Bi4Ba8O3 [I4/mmm] by r2SCAN+rVV10 => bulk modulus 34 GPa
Zn2Ti3O [P4132] by r2SCAN => shear modulus 102 GPa, Young's modulus 249 GPa
Fe6HfGe6 [P6/mmm] by r2SCAN+DMFT at 600 K with a fixed double counting => daylight transmittance of a metal's 10 nm film by DMFT 23 %, paramagnet's gap in DMFT's optics 0.0 eV, weight of the conductivity under 0.5 eV by DMFT, as a share of the bands' 73 %, absorption coefficient at 5000 nm by DMFT 28.0 per μm, reflectance at 5000 nm by DMFT 83 %, solar absorptance of a flat surface by DMFT 46.5 %
AlHg2CuS4 [I-4] by r2SCAN => lattice thermal conductivity in its best direction at 300 K by the Boltzmann equation in r2SCAN 0.87 W/(m K)
GaHo [Cmcm], gap: HSE06, wavelength: 300, period: 100, width: 30, height: 150 by r2SCAN, with independent particles => film's refractive index n at 300 nm 2.38, film's extinction coefficient k at 300 nm 1.79
AlInTi4N2 [Pmma] by r2SCAN => net moment 0.0 μB/atom
Ba4Y2Fe2O11 [Pmc21], species: O2, start: crystal by r2SCAN+U => mass that the first step gives off as O2 0.5 %
monoclinic dinitrogen tetroxide by rev-vdW-DF2 => net moment 0.0 μB/atom
Mg2Si2AsP3 [C2] by Boltzmann equation in r2SCAN => share of the lattice thermal conductivity that is tunnelling between modes at 300 K by the Boltzmann equation in r2SCAN 0.53 %, ratio of the best direction's lattice thermal conductivity to the worst's at 300 K by the Boltzmann equation in r2SCAN 1.21, lattice thermal conductivity in its worst direction at 300 K by the Boltzmann equation in r2SCAN 18.42 W/(m K), mean width of the phonons, as a share of their frequency, in r2SCAN at 300 K 0.6 %, mean lattice thermal conductivity in r2SCAN at 300 K 19.91 W/(m K)
GaZn2AgS4 [I-42m] by HSE06 => least vertical distance from the electrons' band to the next, near its edge, in HSE06, up to 5 eV 1.33 eV
WTi2Sc [Fm-3m] by r2SCAN => volume 18 Å³/atom
Ba122 (BaFe2As2) [I4/mmm], (001) facet by r2SCAN => surface energy 0.7 J/m2
Ga2MgSiN4 [I-42m] by an independent-particle absorption spectrum (r2SCAN, shifted to G0W0's gap) => computed height of the onset of absorption above the band gap 0.23 eV, birefringence at 589 nm 0.019, refractive index at 589 nm 2.11
Lu3NiGa5 [P-62m], (10-10) surface, no spin by r2SCAN => work function 3.7 eV
Sn2Mg4Sr [P42/mnm] by r2SCAN => energy of formation -0.4 eV/atom
GaPtCe [Pnma] by r2SCAN+rVV10 => shear modulus 30 GPa, Young's modulus 83 GPa
Ti2ZrCaO7 [P-1] by r2SCAN+rVV10 => shear modulus 95 GPa, Young's modulus 242 GPa
Ag2PSe4 [I-42m] by r2SCAN => density 4.92 g/cm³, energy above competing phases 59 meV/atom, cohesive energy 2.84 eV/atom, states at Fermi level 0.60 per eV per atom
GaMg2CuS4 [I-42m] by a fit to the RPA's screening (on r2SCAN's bands) => inverse range of the screening 1.24 Å⁻¹
CuPt-ordered InSb0.5As0.5 [R3m] by Meep, on r2SCAN+rVV10 => wire-grid extinction ratio at 193 nm 11.8 dB, wire-grid transmittance at 193 nm 29 %
Gd2Ni2Cl [P-6m2], temperature: 300, mass of: Ni, mass: 1.0 by Boltzmann equation in r2SCAN+rVV10, with Ni's mass set to 1 (remark: without scattering by electrons or spins; metallic, and in good metals electrons carry most of the heat; the lattice part leaves out scattering by electrons, so may be too high) => lattice thermal conductivity along b at 300 K by the Boltzmann equation in r2SCAN, with one element's mass changed 2.67 W/(m K), lattice thermal conductivity along c at 300 K by the Boltzmann equation in r2SCAN, with one element's mass changed 0.86 W/(m K)
Sb4Te2Se [R-3m] by r2SCAN+D4 => net moment 0.0 μB/atom
barium magnesium fluoride (BaMgF4) [Cmc21] by r2SCAN+rVV10 => volume 14 Å³/atom; vs experiment: volume 14.44 Å³/atom (100 K, diffraction)
Ru2Dy5Te2 [Cmce] by r2SCAN => shear modulus 24 GPa, Young's modulus 65 GPa